{"formula": "MgPd2Ga", "sg": "P4/mmm", "xc": "r²SCAN", "remark": "doubtful: it relaxed to a cell whose proportions differ from the given one's by over 8%; without LO-TO splitting", "maximum zone-center phonon frequency (no LO-TO splitting) [cm⁻¹]": 285}
{"formula": "B2NP", "sg": "P-4m2", "case": "-1.5% biaxial strain in the (110) plane", "xc": "GFN1-xTB (tight binding)", "remark": "without LO-TO splitting", "maximum zone-center phonon frequency (no LO-TO splitting) [cm⁻¹]": 964}
{"formula": "Li2H4O2BrI", "sg": "Pmm2", "case": "under uniaxial strain of +1% in the [001] direction, other dimensions fixed", "xc": "LDA", "remark": "without LO-TO splitting", "maximum zone-center phonon frequency (no LO-TO splitting) [cm⁻¹]": 3316}
{"formula": "Zr5TiSn2", "sg": "I4/mmm", "case": "strained +3% in shear between [001] and [110]", "xc": "PET-OMat-S (machine-learned potential)", "remark": "without LO-TO splitting", "maximum zone-center phonon frequency (no LO-TO splitting) [cm⁻¹]": 200}
{"formula": "Ra2SrHf2O7", "sg": "I4/mmm", "case": "fixed Ba2SrHf2O7 cell", "xc": "r²SCAN", "remark": "without LO-TO splitting", "maximum zone-center phonon frequency (no LO-TO splitting) [cm⁻¹]": 794}
{"formula": "Ta2Nb3C2N3", "sg": "P-6m2", "xc": "MACE-MPA-0 (machine-learned potential)", "remark": "without LO-TO splitting", "maximum zone-center phonon frequency (no LO-TO splitting) [cm⁻¹]": 536}
{"formula": "In5GaAs2Sb4", "sg": "C2", "xc": "r²SCAN", "remark": "without LO-TO splitting", "maximum zone-center phonon frequency (no LO-TO splitting) [cm⁻¹]": 214}
{"formula": "A-type Gd2O3", "case": "-2.4% biaxial strain parallel to (10-10)", "xc": "HISS", "remark": "without LO-TO splitting", "maximum zone-center phonon frequency (no LO-TO splitting) [cm⁻¹]": 508, "lab value": "unstrained Gd2O3 (Ia-3): highest zone-centre phonon = 569 cm⁻¹ (powder, Raman)"}
{"formula": "L12-ordered CoPt3", "case": "biaxially strained by +3% in the (001) plane, cell otherwise fixed", "xc": "PET-OMat-S (machine-learned potential)", "remark": "without LO-TO splitting", "maximum zone-center phonon frequency (no LO-TO splitting) [cm⁻¹]": 161}
{"formula": "Cs2MgPbS4", "sg": "I-42m", "xc": "r²SCAN", "remark": "without LO-TO splitting", "maximum zone-center phonon frequency (no LO-TO splitting) [cm⁻¹]": 328}
{"formula": "TlHgRhI6", "sg": "P312", "xc": "revPBE0", "remark": "without LO-TO splitting", "maximum zone-center phonon frequency (no LO-TO splitting) [cm⁻¹]": 201}
{"formula": "Sn3GeO4", "sg": "Pm", "xc": "r²SCAN+rVV10", "remark": "without LO-TO splitting", "maximum zone-center phonon frequency (no LO-TO splitting) [cm⁻¹]": 652}
{"formula": "Ti2MoC2Si", "sg": "P-6m2", "xc": "PBEsol", "remark": "without LO-TO splitting", "maximum zone-center phonon frequency (no LO-TO splitting) [cm⁻¹]": 675}
{"formula": "BaCO3", "sg": "Ama2", "xc": "PBEsol", "remark": "without LO-TO splitting", "maximum zone-center phonon frequency (no LO-TO splitting) [cm⁻¹]": 1511, "lab value": "BaCO3 (Pnma): highest zone-centre phonon = 1520 cm⁻¹ (unpolarised Raman)"}
{"formula": "CuZr2As3", "sg": "P-4m2", "xc": "PBEsol", "remark": "without LO-TO splitting", "maximum zone-center phonon frequency (no LO-TO splitting) [cm⁻¹]": 256}
{"formula": "NaFeO6Br", "sg": "P312", "xc": "r²SCAN", "remark": "without LO-TO splitting", "maximum zone-center phonon frequency (no LO-TO splitting) [cm⁻¹]": 732}
{"formula": "TaFeRh2", "sg": "P4/mmm", "case": "fixed TaRuRh2 cell", "xc": "HISS", "remark": "doubtful; without LO-TO splitting", "maximum zone-center phonon frequency (no LO-TO splitting) [cm⁻¹]": 274}
{"formula": "post-perovskite MgGeO3", "case": "+2% biaxial strain parallel to (010)", "xc": "PBEsol", "remark": "without LO-TO splitting", "maximum zone-center phonon frequency (no LO-TO splitting) [cm⁻¹]": 688, "lab value": "unstrained MgGeO3 (R-3): highest zone-centre phonon = 722 cm⁻¹ (powder, Raman and infrared spectroscopy)"}
{"formula": "half-Heusler ZrNiGe", "sg": "F-43m", "xc": "r²SCAN", "remark": "without LO-TO splitting", "maximum zone-center phonon frequency (no LO-TO splitting) [cm⁻¹]": 250}
{"formula": "Sc2SbSe", "sg": "P4/mmm", "xc": "LDA", "remark": "without LO-TO splitting", "maximum zone-center phonon frequency (no LO-TO splitting) [cm⁻¹]": 276}
{"formula": "AlAsSiSe", "sg": "P3m1", "xc": "r²SCAN+D3(BJ)", "remark": "without LO-TO splitting", "maximum zone-center phonon frequency (no LO-TO splitting) [cm⁻¹]": 503}
{"formula": "TiIrZnAl", "sg": "F-43m", "xc": "PET-MAD-S 1.6 (machine-learned potential)", "remark": "without LO-TO splitting", "maximum zone-center phonon frequency (no LO-TO splitting) [cm⁻¹]": 297}
{"formula": "Cu2InGaTe4", "sg": "I-42m", "xc": "PET-OMat-S (machine-learned potential)", "remark": "without LO-TO splitting", "maximum zone-center phonon frequency (no LO-TO splitting) [cm⁻¹]": 201}
{"formula": "Ca2Cu2NAs", "sg": "P-6m2", "xc": "HSE06", "remark": "without LO-TO splitting", "maximum zone-center phonon frequency (no LO-TO splitting) [cm⁻¹]": 299}
{"formula": "chalcopyrite AgFeSe2", "sg": "I-42d", "xc": "PBEsol", "remark": "without LO-TO splitting", "maximum zone-center phonon frequency (no LO-TO splitting) [cm⁻¹]": 277}
{"formula": "orthorhombic LaLuO3", "case": "biaxially strained by +2% in the (001) plane, cell otherwise fixed", "xc": "r²SCAN", "remark": "without LO-TO splitting", "maximum zone-center phonon frequency (no LO-TO splitting) [cm⁻¹]": 598}
{"formula": "K5H4F", "sg": "Immm", "xc": "PBEsol", "remark": "without LO-TO splitting", "maximum zone-center phonon frequency (no LO-TO splitting) [cm⁻¹]": 764}
{"formula": "GePb4C", "sg": "Cm", "xc": "PET-OMAD-S (machine-learned potential)", "remark": "doubtful: it relaxed to a cell whose proportions differ from the given one's by over 8%; without LO-TO splitting", "maximum zone-center phonon frequency (no LO-TO splitting) [cm⁻¹]": 596}
{"formula": "FeB", "sg": "P-6m2", "case": "+2.25% biaxial strain in the (11-20) plane", "xc": "PBEsol", "remark": "without LO-TO splitting", "maximum zone-center phonon frequency (no LO-TO splitting) [cm⁻¹]": 616}
{"formula": "ZrPtNi4", "sg": "F-43m", "case": "pressure: 2.5 GPa", "xc": "MACE-MPA-0 (machine-learned potential)", "remark": "without LO-TO splitting", "maximum zone-center phonon frequency (no LO-TO splitting) [cm⁻¹]": 329}
{"formula": "NbVAl2", "sg": "I4/mmm", "xc": "HSE06", "remark": "without LO-TO splitting", "maximum zone-center phonon frequency (no LO-TO splitting) [cm⁻¹]": 350}
{"formula": "VRh", "sg": "P2/m", "case": "+1% biaxial strain parallel to (001)", "xc": "PET-OMat-S (machine-learned potential)", "remark": "without LO-TO splitting", "maximum zone-center phonon frequency (no LO-TO splitting) [cm⁻¹]": 280}